Calculated properties

r²SCAN, Reuss's bound, as under hydrostatic pressure gives titanite (calcium titanium silicate) (C2/c) an incompressibility of 131 GPa. When it is measured, the bulk modulus is 131.4 GPa (titanite A2/a, isothermal, high-pressure A2/a phase, fit to data above 3.6 GPa, K' fixed at 4, high-pressure X-ray diffraction).
optB86b-vdW, Reuss's bound, as under hydrostatic pressure gives CoCO3 (R-3c) an incompressibility of 125 GPa. In the lab, it shows a bulk modulus of 125 GPa.
r²SCAN, under hydrostatic pressure predicts that orthorhombic lanthanum gallate has an incompressibility of 178 GPa. In experiments on it, the bulk modulus is 165 GPa (second-order Birch-Murnaghan fit to published V-P data).
revTPSS gives cubic barium zirconate (Pm-3m) an incompressibility of 159 GPa.
BLYP gives chalcopyrite cadmium tin arsenide (I-42d) an incompressibility of 39 GPa.
r2SCAN meta-GGA gives CoBr2 (P-3m1) an incompressibility of 20 GPa. When it is measured, the bulk modulus is 24.9 GPa.
revTPSS gives beta-sodium borohydride (P4_2/nmc) an incompressibility of 19 GPa. In experiments on it, the bulk modulus is 22.2 GPa (tetragonal).
HSEsol gives kagome-staircase nickel orthovanadate an incompressibility of 153 GPa. In the lab, Ni3V2O8 (Cmce) shows a bulk modulus of 139 GPa (kagome staircase, orthorhombic, 298 K, third-order Birch-Murnaghan fit, hydrostatic data up to 7.6 GPa, synchrotron powder XRD).
HSE06+D3 predicts that titanium(III) oxychloride (Pmmn) has an incompressibility of 47 GPa. As measured, TiOCl (Pmmn) has a bulk modulus of 31 GPa (orthorhombic layered oxyhalide, ambient-pressure phase, 300 K, synchrotron x-ray powder diffraction).
DFT (PBEsol) predicts that gold (Fm-3m) has an incompressibility of 176 GPa. Experiment gives it a bulk modulus of 173 GPa (fcc).
HSE06 hybrid DFT predicts that cubic boron arsenide has an incompressibility of 146 GPa. In experiments on it, the bulk modulus is 148 GPa (cubic).
r²SCAN, Reuss's bound at 300 K gives orthorhombic beryllium silicon nitride (Pna2_1) an incompressibility of 227 GPa.
RPBE gives fluorite-type lead fluoride an incompressibility of 57 GPa. Experimentally, it has a bulk modulus of 60.17 GPa (fluorite, single crystal, 298 K, adiabatic, resonance).
DFT (PBE) predicts that cubic barium fluoride has an incompressibility of 54 GPa. Experimentally, it has a bulk modulus of 57 GPa (cubic, 293 K, polycrystal average from single-crystal data).
r²SCAN+D4 gives cesium manganese bromide (P6_3/mmc) an incompressibility of 17 GPa.
DFT-LDA gives hexagonal CrH (P63/mmc) an incompressibility of 287 GPa. In the lab, it shows a bulk modulus of 248 GPa (298 K, DAC XRD compression).
AFQMC, under hydrostatic pressure predicts that boron carbide (Cm) (on the r2SCAN structure) (remark: in a supercell of 15 atoms, carried to the infinite crystal by the RPA) has an incompressibility of 241 GPa. Measurements on B4C (R-3m) find a bulk modulus of 234.9 GPa (ceramic, 298 K, ultrasonic).
LAK, Reuss's bound, as under hydrostatic pressure predicts that α-beryllium hydride (Ibam) has an incompressibility of 24 GPa.
DFT (PBE) gives C15 ZrFe2 (Fd-3m) an incompressibility of 152 GPa. Measurements on it find a bulk modulus of 148.2 GPa (C15, 0.9% porosity, ultrasonic velocities).
r²SCANh predicts that orthorhombic chromium arsenide has an incompressibility of 103 GPa.
optB88-vdW gives C2 Mg1 Na2 O6 (R-3) an incompressibility of 74 GPa. Measurements on it find a bulk modulus of 68.6 GPa (single crystal, synchrotron single-crystal XRD in a diamond-anvil cell).
r2SCAN meta-GGA predicts that ceria (CeO2) (Fm-3m) has an incompressibility of 190 GPa. When it is measured, the bulk modulus is 204 GPa (fluorite, 300 K).
r²SCAN0 gives B2 nickel monoaluminide (Pm-3m) an incompressibility of 185 GPa. When it is measured, the bulk modulus is 158 GPa.
vdW-DF-cx gives ulexite (NaCaB5O6(OH)6·5H2O) an incompressibility of 39 GPa.
rev-vdW-DF2 predicts that NbFeSb (F-43m) has an incompressibility of 172 GPa.
r²SCANh predicts that β-gallium(II) sulfide has an incompressibility of 26 GPa. As measured, GaS (P63/mmc) has a bulk modulus of 37 GPa.
HSE06+D3 predicts that scheelite-type lead tungstate (I4_1/a) (remark: D3 may have made this false) has an incompressibility of 74 GPa. As measured, it has a bulk modulus of 67 GPa.
r²SCAN0 predicts that cubic perovskite potassium tantalate has an incompressibility of 225 GPa. In the lab, it shows a bulk modulus of 230 GPa.
BEEF-vdW predicts that NZP-type RbTi2(PO4)3 has an incompressibility of 113 GPa. When RbTi2(PO4)3 (R-3c) is measured, the bulk modulus is 104 GPa (R-3c, single crystal, high-pressure single-crystal XRD).
HSE06+D3 predicts that hexagonal lanthanum oxide (P-3m1) has an incompressibility of 131 GPa. In the lab, it shows a bulk modulus of 102 GPa (powder, high-pressure X-ray diffraction).
r²SCAN+D3 predicts that α-quartz-type gallium arsenate (P3_121) has an incompressibility of 39 GPa.
vdW-DF-cx gives rock-salt tantalum carbide an incompressibility of 342 GPa. When it is measured, the bulk modulus is 283 GPa (rock salt, single crystal, from measured single-crystal elastic constants).